r²SCAN gives Ni3AsF12 in Im-3m a maximum spin magnetic moment on a single atom of 1.580 Bohr magnetons.
GW (G0W0 from PBE) gives Sn3SiO8 in R-3 a theoretical minimum direct band gap of 2.674 eV.
PBE+U predicts that NaYCrO4 in Pbcm has a total magnetic moment per atom of 0.29 μ_B/atom.
rev-vdW-DF2 gives Ge2Sc4Se3Te5 in R3m an atomic volume of 26.8 Å³ per atom.
MACE-MPA-0+D3(BJ) (machine-learned potential) gives Zn2SO4 in P2/c (+0.75% (001) biaxial strain) a strain energy Es of 0.155 meV/atom and an average in-plane stress (tensile positive) of 0.237 GPa.
PET-MAD-S 1.6 (machine-learned potential) predicts that LaYO3 in P3m1 (+1% biaxial strain in the (0001) plane) has a lowest Γ-point phonon frequency excluding acoustic modes (imaginary reported as negative) of 105.1 cm⁻¹.
GGA-PBE predicts that PdIr3GeSi in Pmma (at p = 6 GPa) has an a-axis lattice constant of 5.452 Å, a lattice constant b of 3.883 Å, a unit-cell parameter c of 8.060 Å, a density ρ of 15.26 g/cm3, an average nearest-neighbor distance of 2.485 Å and a shortest bond length from Ge to its first coordination sphere of 2.458 Å.
MACE-MPA-0 (machine-learned potential) predicts that ordered Sn0.4Ge0.6Te in C2/m ([100], [010] shear strain component = +3.6%) has a strain energy Es of 6.006 meV/atom and a shearing stress (τ) of 1.825 GPa.
r2SCAN+D3(BJ) predicts that W2SSe2Te in P3m1 (P3m1-ordered, unlike-pair fraction 17%) has an atomic volume of 21.0 Å³ per atom.
GGA-PBE predicts that NbAgSi2 in P4/nmm (remark: doubtful: it includes the strain energy of another functional's geometry) has a ΔHf of -0.21 eV/atom.
AIREBO (force field) gives carbon in Fd-3m (+1% (111) biaxial strain) an atomic volume of 5.7 Å³ per atom. In experiments on unstrained C (Fd-3m), the volume is 5.67 Å³/atom (323 K, diffraction).
GGA-PBEsol predicts that Mn3Cu3ZnAl5 in P4mm (+1.6% [100] uniaxial strain) has a theoretical electronic band gap of 0.00 eV.